Computed values

| Formula | Symmetry | Case | Functional | Remark | Calculated band gap [eV] | lab value |
|---|---|---|---|---|---|---|
| rhombohedral Ge4 Pb1 Se3 Te2 | R3m, No. 160 | - | DFT-PBEsol | - | 0.3 | - |
| L12 LiAl3 | - | - | LDA (VWN) | - | 0.0 | - |
| GeBi2Te4 | - | sheet, +0.8% biaxial strain in its plane | HSE06@PBE | - | 0.8 | - |
| 2H-copper indium oxide | - | - | DFT-PBEsol | - | 0.2 | - |
| CuAu-ordered Ga0.5Al0.5N | - | - | GLLB-SC | - | 4.3 | - |
| MoSeTe | - | sheet | DFT (r2SCAN) | doubtful: the gap is so narrow that the bands may be crossed or inverted | 0.1 | - |
| monoclinic O7 Sc2 Ti2 | C2/m, No. 12 | (010) plane strained biaxially by +0.75% | DFT-PBEsol | - | 3.7 | - |
| In4Ga2P3As3 | Cm | -1% uniaxial strain along [001] | DFT-PBEsol | - | 0.2 | - |
| orthorhombic C1 Ge8 Si1 | Imm2, No. 44 | shear strain of +3.38% between the [100] and [010] directions | r2SCAN+rVV10 | - | 0.0 | - |
| tetragonal Nb2 Ru9 Ta1 | P4/mmm, No. 123 | - | optB88-vdW | - | 0.0 | - |
| InAlP2 | P3m1 | - | DFT (r2SCAN) | - | 1.8 | In0.5Al0.5P (zincblende random alloy, F-43m): smallest direct gap = 2.6 eV (film, low-temperature optical absorption) |
| cristobalite-like boron phosphate | - | under uniaxial strain of +0.5% in the [100] direction | DFT-PBEsol | - | 7.5 | - |